Simulation summary

Calculations on the (11-20) surface of CdHgSSe in R3m (8.6 Å film) with DFT-PBE yield a valence band maximum below the vacuum level of 5.7 eV.
With PBE0, we obtain for Al3Ga3As5Sb in P3m1, trigonal (remark: doubtful) a calculated width of the largest electronic gap close to EF of 1.197 eV.
Calculations on an AgIrSi2(100) slab in Pmn21, orthorhombic (film 3.6 angstroms in thickness) with rev-vdW-DF2 (remark: doubtful) yield an E_vac − EF of 4.4 eV.
With DFT (LDA), we obtain for Mo2CSi in Pmn21 a density of states N(E) averaged over approximately EF ± 0.2 eV of 0.587 states/eV per atom.
Calculations on BiSnSbTe4 in R3m, rhombohedral with optB88-vdW yield a directionally averaged hole effective mass (harmonic mean) of 0.106 m₀, a G_VRH of 19.59 GPa, an aggregate Young's modulus Y (VRH) of 48.61 GPa, an elastic stiffness constant C11 of 66.52 GPa and an elastic stiffness constant C12 of 16.97 GPa.
With rev-vdW-DF2, we obtain for an antimony atom occupying a zirconium lattice site in TiZrS3Se in P3m1, trigonal (site fraction 1/4) a calculated gap between the highest occupied and lowest unoccupied levels of 0.000 eV.
Calculations on a two-dimensional crystal of MoSTe with DFT-PBE yield an average in-plane Young's modulus of the sheet of 99.70 N/m.
Calculations on Zn2PBr in P3m1, trigonal with DFT-HSE06 yield a calculated band gap of 0.8 eV.
With MACE-MPA-0 (machine-learned potential), we obtain for NiCoWMn in Fmmm, orthorhombic an E_f of 0.0 eV atom⁻¹.
With DFT-PBE, we obtain for Cs2PdBiAs in Amm2 an a of 6.824 Å, a b of 7.552 Å, a c of 15.41 Å, a crystal density of 5.488 g/cm^3, an average nearest-neighbour interatomic distance of 3.020 Å and a mean interatomic distance between cesium and its 2 nearest neighbouring atoms of 3.676 Å.
Calculations on the (100) surface of RuGeS in Pmn21 (7.4 Å film) with DFT-PBE yield an average nearest-neighbour interatomic distance of 2.343 Å, a film thickness (nucleus to nucleus) of 6.332 Å and a minimum nearest-neighbour distance of 2.249 Å.
Calculations on N substituting for Si in MgB2Si2 in Pnnm (12.5% N) with DFT-PBEsol yield a density of states N(E) averaged over approximately EF ± 0.4 eV of 0.298 states/eV per atom.
With revPBE, we obtain for the (100) surface of CdZn2S2Se in Imm2 (4.0 Å film) (remark: doubtful: it includes the strain energy of another functional's geometry) a surface energy γ of 0.3 J m-2.
With DFT-PBE, we obtain for a neutral oxygen monovacancy (site 2 of 3) in theta-Al2O3 (O-rich limit, 60-atom supercell) an E_f of 6.1 eV.
With RPBE, we obtain for PbZn3 in Pm-3m, cubic (remark: doubtful: the cell and its end members may not have kept one structure) a mixing enthalpy (reference states: Pb and Zn, both in space group Fm-3m) of 243.9 meV per atom.
With DFT (LDA), we obtain for an indium atom occupying a molybdenum lattice site in 2H-MoTe2 (doped with 25% indium) a calculated gap between the highest occupied and lowest unoccupied levels of 0.000 eV.
With vdW-DF-cx, we obtain for a two-dimensional crystal of SnO in Pbcm, orthorhombic (thickness of 2 layers) a valence band maximum below the vacuum level of 4.9 eV. In experiments on SnO (P4/nmm), the ionisation energy is 4.65 eV (film, p-type, measured in air, photoelectron spectroscopy in air).
With optB88-vdW, we obtain for Al2SbBi in P4mm a volume per atom of 29 Å³/atom.
With PBEsol+D3(BJ), we obtain for a PbAu2Ca2(100) slab in P4/mbm, tetragonal (film 11.9 angstroms in thickness) an E_vac − EF of 2.9 eV.
With DFT-PBE, we obtain for MgSb2O6 in P42/mnm a calculated band gap of 1.0 eV. When MgSb2O6 (P42/mnm) is measured, the optical gap is 4.3 eV (powder, optical).
With DFT-PBE, we obtain for a hcp Ag(11-20) slab (film 4.4 angstroms in thickness) an E_vac − EF of 4.3 eV. In experiments on Ag (Fm-3m), the work function is 4.64 eV.
Calculations on SnSiO4 in P-421m with DFT-PBE yield a volume per atom of 10 Å³/atom.
Calculations on ordered Sn0.125Si0.375Ge0.5 in P-43m, cubic with PW91 (remark: doubtful: it includes the strain energy of another functional's geometry) yield an E_f of 0.1 eV atom⁻¹.
With optB88-vdW, we obtain for a bismuth atom occupying a niobium lattice site in NbWSe2Te2 in P3m1, trigonal (site fraction 1/4) a density of states N(E) averaged over approximately EF ± 0.4 eV of 0.371 states/eV per atom.
Calculations on a FeAgAs(001) slab in P4/nmm, tetragonal (film 18.3 angstroms in thickness) with DFT-PBE (remark: doubtful) yield a density of states N(E) averaged over approximately EF ± 0.2 eV of 0.493 states/eV per atom.
With r2SCAN+D3(BJ), we obtain for a two-dimensional crystal of HfSSe in C2/m, monoclinic (thickness of 2 layers) an electron affinity χ of 5.1 eV.
With LDA (VWN), we obtain for a two-dimensional crystal of 3R-WS2 in R3m, rhombohedral (1-layer) a directionally averaged hole effective mass (harmonic mean) of 0.417 m₀.
With rVV10, we obtain for NbTiSi4 in Amm2, orthorhombic (remark: doubtful: it includes the strain energy of another functional's geometry) an E_f of -0.3 eV atom⁻¹.
With DFT-PBEsol, we obtain for a neutral silicon-on-tungsten antisite defect (site 2 of 2) in WSiC2 in P3m1, trigonal ((0001) biaxial strain ε = -0.5% (indexed on the ordered crystal's axes), 32 atoms per cell) a mean outward displacement of first-shell atoms from the defect site of -0.140 Å and a largest atomic shift in the host crystal of 0.325 Å.
With DFT-PBEsol, we obtain for a nitrogen atom occupying an oxygen lattice site (next to 3 Mg and 3 Zn) in ZnMg2O3 in P-3m1, trigonal (in-plane biaxial strain of +3%, (0001) orientation (pseudocubic {111}), 1-in-12 substitution) (remark: doubtful) a largest single-site spin moment (m_max) of 0.433 μ_B.
With vdW-DF2, we obtain for a BC8 Sn(110) slab (H-capped slab of thickness 8.4 Å) a valence band maximum below the vacuum level of 4.7 eV.
With PBE+D3(BJ), we obtain for ReWS2Se2 in Pm, monoclinic an a of 5.550 Å, a b of 3.185 Å, a c of 12.47 Å, a crystal density of 8.920 g/cm^3, an average nearest-neighbour interatomic distance of 2.432 Å and a conventional unit-cell parameter β of 90.68 degrees.